r2SCAN+rVV10 predicts that Ni3PtTe8 (C2/m) has a volume per atom of 23 Å³ per atom.
r2SCAN meta-GGA predicts that MnTiS3 (R-3) has a volume per atom of 18 Å³ per atom.
r2SCAN meta-GGA predicts that CsPtH2F8 (P-1) has a volume per atom of 16 Å³ per atom.
r2SCAN meta-GGA gives Ca5As3F (I4/mcm) a volume per atom of 24 Å³ per atom.
r2SCAN meta-GGA predicts that Sc6GeTe2 (Pnma) has a volume per atom of 23 Å³ per atom.
r2SCAN meta-GGA gives Pd2Cu2Sb (R-3m) a volume per atom of 15 Å³ per atom.
r2SCAN+rVV10 predicts that TlAcGeS4 (P21/m) has a volume per atom of 27 Å³ per atom.
r2SCAN+rVV10 predicts that Ba2Pt3AgBi4 (P-4m2) has a volume per atom of 27 Å³ per atom.
r2SCAN meta-GGA predicts that Ti2SiC MAX phase has a volume per atom of 13 Å³ per atom.
r2SCAN+U+rVV10 predicts that Cu3NiCl8 (C2/m) has a volume per atom of 20 Å³ per atom.
r2SCAN meta-GGA predicts that Co6Sn5B2 (P-62m) has a volume per atom of 14 Å³ per atom.
r2SCAN meta-GGA predicts that Ba2SiO4 (barium orthosilicate) (P21/m) has a volume per atom of 18 Å³ per atom. Measurements on Ba2SiO4 (Pnma) find a volume of 15.84 Å³/atom (diffraction).
r2SCAN meta-GGA predicts that La11Pt4Ga9 (Cmmm) has a volume per atom of 25 Å³ per atom.
r2SCAN meta-GGA predicts that Ti3BBi (P63/mmc) has a volume per atom of 16 Å³ per atom.
r2SCAN meta-GGA predicts that Ti2IrPdAl2 (P-6m2) has a volume per atom of 15 Å³ per atom.
r2SCAN+rVV10 predicts that LaMgBi2 (P4/nmm) has a volume per atom of 30 Å³ per atom.